Simulation summary

compound & symmetry & case & functional & remark & result & experiment \\
\hline
Mn$_{3}$Fe$_{3}$Co$_{2}$ & P-4m2 & - & DFT-PBEsol & doubtful & lattice constant a 3.955 Å; lattice constant c 5.612 Å & - \\
ordered Mg$_{0.25}$Hg$_{0.25}$Cd$_{0.5}$Te & I-4 & - & DFT (LDA) & - & volume 33.2 Å³/atom & - \\
B20 osmium monosilicide & - & cobalt-on-osmium substitution, 6.25% Co & DFT-PBE & - & lattice constant a 4.774 Å; mean distance from the doped site to its 4 nearest neighbours 2.362 Å; change in volume per atom -1.190 % & - \\
In$_{6}$Ga$_{6}$S$_{6}$Te$_{5}$Se & P31m & - & PET-OMat-S+D3(BJ) (machine-learned potential) & - & shear modulus (Hill average) 13.07 GPa; Young's modulus (Hill average) 33.66 GPa; highest zone-centre vibration of the computed cell 296.6 cm⁻¹; energy of mixing from InGaSSe and InGaSTe in the P-6m2 structure -0.028 meV/atom & - \\
Ba2SnO4 & I4/mmm & (001) surface, 6.7 Å film & rigid-ion Morse (force field) & - & surface energy 0.62 J/m2 & - \\
ordered In$_{0.25}$Ga$_{0.75}$P(010) surface & Cm & 9.8 Å film & PBE0@PBE & - & ionization potential 6.05 eV & - \\
GaSe & P-6m2 & - & PBE+D3(BJ) & - & hole mass (harmonic mean over directions) 0.209 m_e & hole mass 1.1 m_e (epsilon (AB stacking), in the basal plane, 85 K, ARPES) \\
GaAlN2 & Cm & neutral Ga-on-Al antisite (site 3 of 3), 48-atom cell & DFT-PBE & - & mean outward shift of the defect site's first shell of neighbours 0.055 Å; largest shift of a host atom 0.060 Å & - \\
3R-moly disulfide & R3m & two-dimensional crystal, 2 layers & PBE+D3(BJ) & - & cleavage energy 0.55 J/m2 & - \\
Ga2NAs & - & (11-20) film, about 7 Å thick (on the ordered crystal's own axes), with P for the outermost As & WC & - & theoretical band gap 0.65 eV & - \\
CsPbI2Cl & P4/mmm & - & DFT-r2SCAN & - & formation energy -1.45 eV/atom & - \\
Zr$_{2}$Al & I4/mcm & - & DFT-r2SCAN & - & formation energy -0.37 eV/atom & - \\